[WC] ErPt5 (P6/mmm): net moment = 0.4 μB per atom
[optB88-vdW] SbBN2 (P-4m2) (remark: doubtful: it relaxed to a cell whose proportions differ from the given one's by over 8%): density of states within about 0.2 eV of the Fermi level = 0.556 states/eV per atom, mean Fermi velocity = 3.818 10⁵ m/s
[MACE-MPA-0 (machine-learned potential)] HfZr5C3N3 (P3m1): bulk modulus = 226 GPa
[r²SCAN] Cd3PbSTe3 (P3m1), on the lattice of Cd3HgSTe3 (remark: without LO-TO splitting): top optical phonon = 281 cm⁻¹
[r²SCAN] IrGe (P213), on the lattice of CoGe: calculated band gap = 0.0 eV [experimental value: unstrained IrGe (B13, MnP type, Pnma): band gap 0 eV (a metal, no gap)]
[HLE16] SnSi9 (Imm2) (remark: doubtful): mean electron mass = 0.32 electron masses
[r²SCAN] MgCN2 (R-3m), -1% biaxial strain in the (11-20) plane: lattice constant c = 13.99 Å, density = 2.504 g/cm³, mean distance to the nearest neighbour = 1.459 Å, shortest distance from Mg to its first shell of neighbours = 2.167 Å, longest distance from Mg to its first shell of neighbours = 2.185 Å, strain normal to the (11-20) plane = 0.699 % [experimental value: unstrained MgCN2 (R-3m): a = 3.273, c = 14.128 Å (powder X-ray diffraction)]
[N12] AlPS2Se2 (C2) (remark: doubtful): hole mass (harmonic mean over directions) = 1.363 m_e
[MS1] Sc2VZn (P4/mmm), on the lattice of Sc2NbZn: density of states within about 0.2 eV of the Fermi level = 0.972 states/eV per atom
[GGA-PBEsol] half-Heusler TiPtGe (F-43m), +1.5% uniaxial strain along [110]: energy relative to the unstrained cell = 2.192 meV/atom, uniaxial stress, positive in tension = 2.743 GPa
[GGA-PBEsol] Ca2Rh3Ni (R-3m) (remark: without LO-TO splitting): top optical phonon = 268 cm⁻¹
[HSE] In4BiSb2Se (I-42m): energy of formation = -0.2 eV per atom
[MACE-MPA-0 (machine-learned potential)] BaLa2Co (R3m) (remark: without LO-TO splitting): top optical phonon = 132 cm⁻¹
[GGA-PBEsol] Hf3SnO8 (P-43m): bulk modulus = 239 GPa
[HSE] InY2Ag (P4/mmm) (remark: without LO-TO splitting): top optical phonon = 153 cm⁻¹
[GGA-PBEsol] Ag4Cl3Br (I-42m), +1.5% uniaxial strain along [001], other dimensions held (remark: doubtful): mean electronic relative permittivity = 4.364, long-wavelength refractive index (mean over directions) = 2.089
[HSE] IrNi7 (Fm-3m): elastic constant C44 = 102.2 GPa, largest spin moment on one atom = 1.143 μB, Poisson's ratio (Hill average) = 0.333, longitudinal speed of sound in a polycrystal = 4.942 km/s, transverse speed of sound in a polycrystal = 2.471 km/s, elastic Debye temperature = 363.3 K
[PET-OMAD-S (machine-learned potential)] Al2CO (P-4m2), -2% biaxial strain in the (001) plane: mean lattice thermal conductivity at 300 K = 53.94 W/(m K), lattice thermal conductivity across the c axis at 300 K = 58.92 W/(m K), lattice thermal conductivity along the c axis at 300 K = 43.99 W/(m K), mean lattice thermal conductivity at 300 K with a single isotope of each element = 54.05 W/(m K)
[WC] ZrRh2Pd (P4/mmm): energy of formation = -0.7 eV per atom
[HSE] ZrAu4Ag (C2/m): calculated band gap = 0.0 eV
[r²SCAN+rVV10] LuNbO4 (C2/m): volume = 15 Å³ per atom
[revTPSS] ordered YSi0.75Ge0.25 (Cm) (remark: doubtful: it includes the strain energy of another functional's geometry): energy of mixing from YSi and YGe in the Cmcm structure = 3.756 meV/atom
[r²SCAN] Cu2InGaTe4 (I-4), +1.5% biaxial strain in the (110) plane: lattice constant c = 12.45 Å, density = 5.806 g/cm³, mean distance to the nearest neighbour = 2.631 Å, shortest distance from Cu to its first shell of neighbours = 2.588 Å, longest distance from Cu to its first shell of neighbours = 2.618 Å, strain normal to the (110) plane = -1.006 %
[r²SCAN+rVV10] ZrTi2Ru (P4/mmm): density of states within about 0.2 eV of the Fermi level = 0.946 states/eV per atom, mean Fermi velocity = 3.289 10⁵ m/s
[r²SCAN] Pb5Ge4Si3 (P3m1), on the lattice of Sn5Ge4Si3: density of states within about 0.4 eV of the Fermi level = 0.226 states/eV per atom
[HSE03] MoSi2-type Ti2Pd: volume = 16 Å³ per atom [experimental value: volume 16.00 Å³/atom (diffraction)]
[LDA] Pb2Ti3O8 (C2/m), +1% biaxial strain in the (010) plane: calculated band gap = 1.4 eV
[r²SCAN] CsRbMg2Cl6 (Fm-3m): highest zone-centre vibration of the computed cell = 282.5 cm⁻¹, energy of mixing from RbMgCl3 and CsMgCl3 in the Pm-3m structure = 1.367 meV/atom
[evGW0@r²SCAN] CdHg2ZnTe4 (P-4m2), +1% biaxial strain in the (110) plane: calculated smallest direct gap = 0.676 eV
[HISS] NiGe (P4/nmm), -4.5% biaxial strain in the (110) plane: calculated band gap = 0.0 eV
[WC] ordered Zr0.5Ti0.5Zn2 (F-43m): net moment = 0.3 μB per atom
[r²SCAN+rVV10] PdSb2 (Pnnm): volume = 24 Å³ per atom [experimental value: PdSb2 (Pa-3): volume 22.51 Å³/atom (diffraction)]